First-principles data

PBE+U gives CdFeF₅ (#14) a largest spin moment on one atom of 4.420 μB.

r2SCAN meta-GGA predicts that Cu₂Al₂HfSnO₈ (#44) has a density of states within about 0.4 eV of the Fermi level of 0.237 states/eV per atom, a spin polarisation near the Fermi level of -60.98 % and a largest spin moment on one atom of 0.199 μB.

WC predicts that BaSrTi₂O₆ (#99) (remark: doubtful) has a hole mass (harmonic mean over directions) of 1.143 m_e.

DFT (PBE) gives Pb₄MgSe₃Te₂ (#160) a hole mass (harmonic mean over directions) of 0.172 m_e, a shear modulus (Hill average) of 22.41 GPa, a Young's modulus (Hill average) of 57.65 GPa, a Poisson's ratio (Hill average) of 0.286 and a longitudinal speed of sound in a polycrystal of 3.183 km/s.

PBE+U predicts that LaGd₃O₆ (#6) has a net magnetic moment of 2.10 μB/atom.

DFT-LDA predicts that GeY₂Sb₂Te₇ (#156) (remark: doubtful: it includes the strain energy of another functional's geometry) has a formation energy of -0.65 eV/atom.

DFT (PBE) predicts that beta-quartz SiO₂ (+2.4% biaxial strain in the (10-10) plane) has a calculated smallest direct gap of 5.457 eV. Measurements on unstrained SiO2 (P42/mnm) find an optical gap of 8.75 eV (single crystal, 290 K, optical absorption threshold).

r2SCAN+rVV10 predicts that SnSO4 (Pnma) has a volume of 13.8 Å³/atom. In experiments on it, the volume is 13.87 Å³/atom (diffraction).

r2SCAN meta-GGA gives WTiO₄ (#65) (+2% biaxial strain in the (010) plane) (remark: doubtful: it includes the strain energy of another functional's geometry) an energy relative to the unstrained cell of 27.64 meV/atom.

PET-OMat-S (machine-learned potential) gives ScGaO₃ (#194) (+1.2% biaxial strain in the (11-20) plane) a volume of 11.5 Å³/atom.

rev-vdW-DF2 predicts that W3MoS8 (P-6m2) has a calculated smallest direct gap of 1.468 eV. Experiment gives Mo0.25W0.75S2 (alloy, P63/mmc) a band gap of 2.27 eV (1 layer, 300 K, scanning tunnelling spectroscopy).

HSE06@PBE gives a freestanding sheet of GaTe an ionization energy of 5.65 eV.